Calculations on NiPtTi$_2$Si$_2$ (space group R3m) (+1.2% uniaxial strain along [11-20]) with BLYP yield a calculated minimum direct band gap of 1.192 eV.
Calculations on PbCdLi$_2$O$_4$ (space group P2/m) with HSE06 yield a calculated minimum direct band gap of 2.174 eV.
Calculations on Sc$_2$Ge$_2$O$_7$ (space group C2/m) (at 9 GPa) with DSH yield a calculated minimum direct band gap of 7.976 eV.
With PBEsol, we obtain for HgZn$_2$Se$_3$ (space group P1) (on the lattice of Zn2HgS3) a calculated minimum direct band gap of 0.619 eV.
With DD-r2SCANH, we obtain for C$_2$H$_4$P$_4$ (space group Cc) a calculated minimum direct band gap of 4.169 eV.
Calculations on Zn2Cd3S3Se2 (space group Imm2) with HSE06 yield a calculated minimum direct band gap of 1.966 eV.
Calculations on Y$_2$Si$_2$O$_7$ (space group P2$_1$/m) (+1% biaxial strain in the (010) plane) with HSE06 yield a calculated minimum direct band gap of 7.111 eV.
With CAM-B3LYP, we obtain for Cu₆PbWSe₈ (space group F4̄3m, cubic) a calculated minimum direct band gap of 2.558 eV.
With mBJ, we obtain for GaIn$_3$As$_2$Sb$_2$ (space group Fmm2) (+1.5% biaxial strain in the (001) plane) a calculated minimum direct band gap of 0.315 eV.
Calculations on beta-InSe (space group P6$_3$/mmc) with HSE06+D3 yield a calculated minimum direct band gap of 1.275 eV. Measurements on InSe (P63/mmc) find a band gap of 1.34 eV (as the energy of the lowest free exciton, at 17 K, by optical absorption, on a single crystal).
Calculations on B$_4$N$_2$PAs (space group Pmm2) with r2SCAN+D3(BJ) yield a calculated minimum direct band gap of 0.980 eV.
With vdW-DF3-opt2, we obtain for Cu2AlInO4 (space group R-3m) a calculated minimum direct band gap of 1.141 eV.
Calculations on PtHfS$_4$ (space group P1) (at 6 GPa) with r2SCAN0 yield a calculated minimum direct band gap of 2.035 eV.
Calculations on AgBaN (space group C2/c) with HSE06 yield a calculated minimum direct band gap of 1.163 eV.
Calculations on Ga2Si2Se7 (space group C2/m) with r2SCAN yield a calculated minimum direct band gap of 0.493 eV.
With N12, we obtain for Nb$_2$Sr$_2$O$_7$ (space group Cmc2$_1$) (-2.4% uniaxial strain along [001], other dimensions held) a calculated minimum direct band gap of 2.773 eV. In experiments on unstrained Nb2Sr2O7 (layered perovskite, Cmc21), the band gap is 4.0 eV.
Calculations on stannite-type ZnCu$_2$GeSe$_4$ (+2% uniaxial strain along [110]) with HISS+SOC yield a calculated minimum direct band gap of 1.255 eV, a strain energy of 2.358 meV/atom and an applied uniaxial stress (σ > 0 for tension) of 1.735 GPa. In experiments on unstrained ZnCu2GeSe4 (I-4), the band gap is 1.38 eV (powder, diffuse reflectance).
Calculations on C$_{18}$H$_{14}$N$_2$S$_4$ (space group P2$_1$/c) (+1% biaxial strain in the (100) plane) with DD-r2SCANH yield a calculated minimum direct band gap of 4.093 eV.
Calculations on ordered GaSe$_{0.5}$S$_{0.5}$ (space group Cm) (-3% uniaxial strain along [100], other dimensions held) with r2SCAN+D3(BJ) yield a calculated minimum direct band gap of 2.064 eV.
With DD-PBE0, we obtain for Sb2Si3S9 (space group P63/m) a calculated minimum direct band gap of 2.874 eV.
With HSEsol, we obtain for Cd$_3$MgS$_2$TeSe (space group Pm) (on the lattice of MgZn3S2TeSe) a calculated minimum direct band gap of 1.759 eV.
With HSE06, we obtain for ZnBi2O6 (space group Pnnm) (on the lattice of NiBi2O6) a calculated minimum direct band gap of 1.076 eV and a median of the energy distribution of optical transitions of 3.168 eV. In experiments on unstrained ZnBi2O6 (P42/mnm), the band gap is 1.7 eV (powder, optical band gap).
With HSE06, we obtain for K2SrCd2Te4 (space group C2/m) (-2.4% biaxial strain in the (010) plane) a calculated minimum direct band gap of 1.964 eV, a strain energy of 5.399 meV/atom and a mean biaxial stress (tension positive) of -0.946 GPa.
Calculations on CdSe (space group Fm-3m) (-1.5% uniaxial strain along [001]) with HSE06 (remark: doubtful) yield a calculated minimum direct band gap of 1.802 eV. Experiment gives unstrained CdSe (P63mc) a band gap of 1.7 eV (bulk).